DFT results

| Formula | Space group | Case | Functional | Remark | Result | expt. |
|---|---|---|---|---|---|---|
| YSc₃Pd₈Cu₄ | #71 | uniaxially strained by +0.75% along [001] | PBEsol | - | density of states within about 0.4 eV of the Fermi energy 0.324 states/eV per atom; E(ε) − E(0) 0.327 meV atom⁻¹; applied uniaxial stress (σ > 0 for tension) 1.052 GPa | - |
| SnO | #64 | pressure: 4 GPa | r2SCAN+D3(BJ) | - | computed minimum direct band gap 1.811 eV | SnO (P4/nmm) at ambient pressure: smallest direct gap 2.5 eV |
| CaGa2Sb | P4/mmm | - | rev-vdW-DF2 | doubtful | mean Fermi velocity ⟨vF⟩ 6.857 10⁵ m/s | - |
| ScTi₅N₆ | #12 | pressure: 2 GPa | r2SCAN | - | density of states within about 0.4 eV of the Fermi energy 0.377 states/eV per atom | - |
| HgGa4As4Se | R3m | - | r2SCAN | - | conduction-band effective mass 0.04 mₑ | - |
| Al₅BNP₃As₂ | #6 | - | PBEsol+D3(BJ) | - | formation enthalpy -0.4 eV atom⁻¹ | - |
| Mg4Zn3O7 | R3m | -1.5% biaxial strain in the (11-20) plane | PBEsol | - | orientationally averaged effective hole mass (harmonic average) 1.214 mₑ; E(ε) − E(0) 5.058 meV atom⁻¹; average of the two in-plane principal stresses (tension taken as positive) -5.498 GPa | - |
| SnSi2O6 | C222 | +2.4% biaxial strain in the (001) plane | r2SCAN | - | unit-cell parameter a 5.313 Å; unit cell dimension b 9.784 Å; c-axis length 5.677 Å; D_calc 3.049 g/cm3; mean NN distance 1.652 Å; d_min(O–first shell) 1.617 Å | - |
| Ir2NbGe2 | I4/mmm | - | HSE06 | - | computed E_gap 0.0 eV | - |
| MnFe₂Pt₂Pd₅ | #123 | - | BEEF-vdW | - | computed E_gap 0.0 eV | - |
| CrPd₂Au₆ | #12 | - | MACE-MPA-0 (machine-learned potential) | - | average volume per atom 17 Å³ per atom | - |
| Nb₂GeSTe | #156 | - | TASK | - | density of states within about 0.2 eV of the Fermi energy 0.418 states/eV per atom | - |
| BaZrO₃ | #148 | - | PET-OMat-S (machine-learned potential) | - | C44 29.96 GPa; isotropic Poisson ratio (VRH) 0.333; polycrystalline longitudinal elastic wave velocity vl 5.138 km/s; transverse elastic wave velocity in the polycrystal 2.573 km/s; θD from elastic constants 335.4 K | BaZrO3 (Pm-3m): Poisson's ratio 0.237 (polycrystal, 96% dense, 298 K), Debye temperature 544 K (from elastic constants, ultrasonic pulse echo) |
| Sn₇Ge₆Si | #160 | - | r2SCAN | - | average volume per atom 29 Å³ per atom | - |
| C15 YCo₂ | - | - | PBEsol | - | unit-cell parameter a 7.042 Å; D_calc 7.864 g/cm3; mean NN distance 2.633 Å | a = 7.216 Å (Laves phase, X-ray powder diffraction) |
| Ti₄TaCrGe₄ | #156 | - | r2SCAN | - | magnetic moment per atom 0.3 μB/atom | - |
| RbCuF₆ | #148 | - | MS1 | - | average volume per atom 15 Å³ per atom | - |
| NbAuIn | #194 | - | PBEsol | - | computed E_gap 0.0 eV | - |
| tetragonal Sr₃Ru₂O₇ | - | - | r2SCAN | - | unit-cell parameter a 3.945 Å; c-axis length 20.34 Å; D_calc 6.054 g/cm3; mean NN distance 2.124 Å | a = 3.887, c = 20.732 Å (295 K, powder X-ray diffraction) |
| Ga2Al4AsP5 | P3m1 | - | PET-OMAD-S (machine-learned potential) | - | C44 36.66 GPa; isotropic Poisson ratio (VRH) 0.273; theoretical Vickers hardness (Hv, empirical model) 6.344 GPa; polycrystalline longitudinal elastic wave velocity vl 6.499 km/s; transverse elastic wave velocity in the polycrystal 3.632 km/s; θD from elastic constants 438.2 K | - |
| Mn3CoIn4 | P4/mmm | - | r2SCAN | - | formation enthalpy 0.1 eV atom⁻¹ | - |
| HgCl₂ | #62 | - | G0W0+BSE | - | Eb^exc of the direct-exciton ground state 1.041 eV; refractive index n at 589 nm with electron-hole interaction 1.894 | refractive index 1.859 (orthorhombic, at 589 nm) |
| Co₂Cu₃Au₃ | #10 | - | PBEsol | - | density of states within about 0.2 eV of the Fermi energy 0.780 states/eV per atom; spin polarization P close to the Fermi level -61.64 %; largest local spin magnetic moment μ_spin 1.693 μB | - |
| Rb₃MnCl₅ | #140 | using the Cs₃MnCl₅ cell parameters | HSE06 | - | computed E_gap 5.1 eV | - |
| URhGa₅ | #123 | uniaxially strained by +0.8% along [100] | PBEsol | - | minimum optical phonon frequency ω_min at the Γ point (imaginary modes negative) 99.89 cm^-1 | - |
| LiCrTe₂ | #164 | parallel spins | PBEsol | - | average volume per atom 22 Å³ per atom | - |
| C₁₀H₄N₂S₂ | #14 | +1% equibiaxial strain in (010) | r2SCAN+D3(BJ) | - | unit-cell parameter a 3.859 Å; unit cell dimension b 9.652 Å; c-axis length 11.90 Å; D_calc 1.622 g/cm3; mean NN distance 1.238 Å; d_min(S–first shell) 1.707 Å | C10H4N2S2 (P21/c): a = 3.908, b = 9.883, c = 12.009 Å (single crystal, 293 K, single-crystal X-ray diffraction, on the paper's own axes) |
| NaLaZr2O6 | P4/mmm | - | PET-MAD-S 1.6 (machine-learned potential) | - | average volume per atom 14 Å³ per atom | - |
| In3Ga2P2As3 | Imm2 | - | PET-OMat-S (machine-learned potential) | - | K0 56 GPa | - |
| TlAgSe | P4/nmm | - | TPSS | doubtful: it includes the strain energy of another functional's geometry | formation enthalpy -0.2 eV atom⁻¹ | TlAgSe (Pnma): formation enthalpy -74.3 kJ/mol (298 K, EMF) |
| PtAuAg₂ | #166 | uniaxially strained by +2.4% along [0001] | r2SCAN | - | unit-cell parameter a 2.823 Å; c-axis length 29.32 Å; D_calc 14.96 g/cm3; mean NN distance 2.823 Å; d_min(Ag–first shell) 2.823 Å; longest center-to-vertex distance in the Ag coordination polyhedron 2.988 Å | - |
| NiIrGe₂ | #11 | - | r2SCAN | - | computed E_gap 0.0 eV | - |